Simulation summary

tetragonal InN3ScY (I4mm, #107) by WC -> computed maximum gap around the Fermi energy 0.586 eV, computed energy gap between occupied and unoccupied states 0.586 eV
trigonal ordered RbTe0.5S0.5 (P3, #143) by DFT (LDA) -> computed maximum gap around the Fermi energy 0.728 eV, computed energy gap between occupied and unoccupied states 0.728 eV
tetragonal ordered Cd0.5Zn0.5O (P-4m2, #115) by B3LYP -> computed maximum gap around the Fermi energy 1.817 eV, computed energy gap between occupied and unoccupied states 1.817 eV
21R-CSi (R3m, #160), boron substitutional on carbon (site 1 of 7), 4.76% B doping by DFT (LDA) -> computed maximum gap around the Fermi energy 1.237 eV, computed energy gap between occupied and unoccupied states 0.000 eV [observed: undoped CSi (21R, R3m): band gap = 2.86 eV (4.2 K, indirect, exciton gap (exciton binding energy not added))]
tetragonal ordered MgTe0.5Se0.5 (P-4m2, #115), bromine substitutional on tellurium, on 1 of 8 sublattice sites by DFT (LDA) (remark: doubtful: the cells may be in different spin or electronic states, so their differences needn't come from the stated change) -> computed maximum gap around the Fermi energy 1.661 eV
monoclinic O6Si2Sn (C2, #5), aluminum substitutional on tin, on 1 of 4 sublattice sites by HSE03 -> computed maximum gap around the Fermi energy 4.500 eV, computed energy gap between occupied and unoccupied states 0.305 eV, net μ_spin per cell 1 Bohr magnetons, maximum site-projected spin moment 0.224 Bohr magnetons
Mg5ZnO6 (P31m), neutral O vacancy (site 2 of 3), 36-atom cell by DFT-PBEsol -> computed maximum gap around the Fermi energy 1.832 eV, computed energy gap between occupied and unoccupied states 1.832 eV
cubic perovskite F3MgRb, strontium substitutional on rubidium, 25% Sr doping by PW91 -> computed maximum gap around the Fermi energy 6.687 eV, computed energy gap between occupied and unoccupied states 0.000 eV
Ga5P2As3 (Cm) by PBE0@PBE -> computed maximum gap around the Fermi energy 2.426 eV, computed energy gap between occupied and unoccupied states 2.426 eV [observed: GaAs0.6P0.4 (alloy, F-43m): band gap = 1.91 eV (300 K)]
Lu2TaNbO8 (P2) by DFT-PBE -> computed maximum gap around the Fermi energy 3.587 eV, computed energy gap between occupied and unoccupied states 3.587 eV
Mg2SSe (P-4m2), P substituting for Se, 1 in 8 by B3LYP -> computed maximum gap around the Fermi energy 2.789 eV, computed energy gap between occupied and unoccupied states 0.000 eV, net μ_spin per cell 1 Bohr magnetons, maximum site-projected spin moment 0.307 Bohr magnetons
In2GaAlN4 (I-4), Cd substituting for Ga, 1 in 4 by HSE06+D4 (remark: doubtful) -> computed maximum gap around the Fermi energy 0.818 eV, net μ_spin per cell 1 Bohr magnetons